{"compound": "Pd4AuAgSn4", "space_group": "Pm", "method": "optB88-vdW", "E_form [eV atom⁻¹]": -0.31}
{"compound": "PtCu3", "space_group": "R-3m", "method": "DFT (PBEsol)", "E_form [eV atom⁻¹]": -0.06, "expt.": "PtCu3 (Pm-3m): formation enthalpy = -0.1119 eV/atom (powder, direct synthesis calorimetry)"}
{"compound": "SrRuO3 (SRO)", "space_group": "Cmcm", "method": "DFT (r2SCAN)", "remark": "doubtful: it includes the strain energy of another functional's geometry", "E_form [eV atom⁻¹]": -1.99}
{"compound": "ScCo6P4", "space_group": "P-6m2", "method": "DFT (PBE)", "E_form [eV atom⁻¹]": -0.81}
{"compound": "double perovskite Ba2ScNbO6", "space_group": "Fm-3m", "method": "DFT (LDA)", "E_form [eV atom⁻¹]": -3.54}
{"compound": "Ti3V2CN4", "space_group": "R-3m", "method": "revPBE", "remark": "doubtful: it includes the strain energy of another functional's geometry", "E_form [eV atom⁻¹]": -1.18}
{"compound": "Na3Bi2PS6", "space_group": "P-3m1", "method": "DFT (PBE)", "E_form [eV atom⁻¹]": -0.59}
{"compound": "WSSe", "space_group": "P-3m1", "method": "r2SCAN+rVV10", "remark": "doubtful: it includes the strain energy of another functional's geometry", "E_form [eV atom⁻¹]": -0.78}
{"compound": "PdNi2", "space_group": "C2/c", "method": "MACE-MPA-0 (machine-learned potential)", "E_form [eV atom⁻¹]": 0.04}
{"compound": "As2Se3 (arsenic triselenide)", "space_group": "R-3m", "method": "PBE+D3", "E_form [eV atom⁻¹]": -0.14, "expt.": "As2Se3 (phase not stated): formation enthalpy = -0.212 eV/atom (298 K)"}
{"compound": "Sc2Cr3Co9As7", "space_group": "P-6", "method": "DFT (PBE)", "E_form [eV atom⁻¹]": -0.36}
{"compound": "KVSe2", "space_group": "C2/c", "method": "MACE-MPA-0 (machine-learned potential)", "remark": "doubtful: it relaxed to a cell whose proportions differ from the given one's by over 8%", "E_form [eV atom⁻¹]": -0.94}